- ZrI4 (zirconium tetraiodide) in P2/c, no. 13, under an applied pressure of 6 GPa: MACE-MPA-0+D3(BJ) (machine-learned potential) volume 31.5 Å3/atom
- MgNaHI2 in P2/m, no. 10: PBE+D3(BJ) calculated band gap E_g 2.01 eV
- TiWO4 in Cmmm, +2.4% biaxial strain in the (001) plane: GGA-PBE volume 11.4 Å3/atom
- Sn2GeSeTe2 in P3m1, no. 156: HSE06@PBE (remark: doubtful: the step to a band edge, which was taken from another method's bands, may not hold here) calculated band gap E_g 0.38 eV
- GeC (germanium carbide), 2D slab, +1.6% uniaxial strain along the shortest lattice vector: MS2 E_vac − E_VBM 4.94 eV
- CdGeI6, 2D slab, isotropic in-plane strain of +1.6%: PBE+rVV10L electron affinity χ 5.62 eV
- Ag4Bi intermetallic in Ccce, no. 68: GGA-PBEsol density of states within about 0.2 eV of the Fermi energy 0.318 states/eV per atom
- ordered Cd0.5Zn0.5MnTe2 in Pm, no. 6: MACE-MPA-0 (machine-learned potential) B_0 38 GPa
- NbRu2IrO8 in Imm2, at 5 GPa: GGA-PBE density of states within about 0.4 eV of the Fermi energy 0.482 states/eV per atom
- TiSi2O6 in C2, no. 5, +2% equibiaxial strain in (100): GGA-PBEsol calculated band gap E_g 4.22 eV
- rutile-type zirconia, +2.4% equibiaxial strain in (001): GGA-PBEsol volume 13.2 Å3/atom; vs experiment: unstrained ZrO2 (P21/c): volume 11.72 Å³/atom (diffraction)
- barium titanium niobium oxide Ba2TiNbO6 in Fm-3m, no. 225: GGA-PBE (remark: without LO-TO splitting) highest optical phonon frequency at Γ 680 cm⁻¹
- AlAs (aluminum arsenide): GGA-PBEsol B_0 72 GPa; vs experiment: bulk modulus 77 GPa (zincblende)
- gallium aluminum selenide GaAlSe3 in C2/m, no. 12, -1% equibiaxial strain in (001): GGA-PBE distance from Al to its farthest first-shell neighbor 2.630 Å, strain component in the direction normal to (001) 0.473 %
- SnPbTl2IBr5 in Pmmm, no. 47: GGA-PBEsol ρ 5.320 g/cm³, average distance from each atom to its closest neighbor 3.089 Å, lattice constant a 5.724 Å, b-axis lattice constant 6.000 Å, lattice parameter c 11.46 Å, average nearest-neighbor distance at the 12-coordinate Tl site 4.117 Å
- ordered Sc0.5Al0.5N in P4/mmm, no. 123, -2% equibiaxial strain in (001): r²SCAN0 calculated band gap E_g 2.83 eV
- manganese cobalt nickel antimonide Mn2CoNiSb2 in R3m, no. 160: GGA-PBE magnetization M 1.17 μ_B/atom
- hafnium zirconium titanium nitride HfZrTiN3 in P3m1, no. 156: SevenNet-l3i5 (machine-learned potential) volume 11.2 Å3/atom
- WMoN2 in P3m1, -0.5% biaxial strain in the (10-10) plane: GGA-PBEsol density of states within about 0.2 eV of the Fermi energy 0.335 states/eV per atom, strain energy per atom 1.285 meV/atom, average in-plane stress (σ_xx + σ_yy)/2 (tensile > 0) -4.027 GPa
- hafnium zirconium sulfide Hf2ZrS6, 2D slab: HSE calculated min. direct gap 2.075 eV
- TaNb2C3 in P3m1, on the lattice of TaNb2N3: r²SCAN+rVV10 (remark: doubtful: the average over energy may be far from the value at the Fermi level itself, and can even change the other way) density of states within about 0.4 eV of the Fermi energy 0.592 states/eV per atom
- aluminum gallium nitride Al5GaN6 in P31m, no. 157: GGA-PBEsol (remark: without LO-TO splitting) highest optical phonon frequency at Γ 723 cm⁻¹
- HfMo2Cr intermetallic in P2/m, no. 10: SevenNet-0 (machine-learned potential) (remark: doubtful: it relaxed to a cell whose proportions differ from the given one's by over 8%; without LO-TO splitting) highest optical phonon frequency at Γ 223 cm⁻¹
- indium gallium phosphide InGa2P3 in P3m1, no. 156, +0.5% equibiaxial strain in (0001): HSE06@PBE calculated band gap E_g 1.78 eV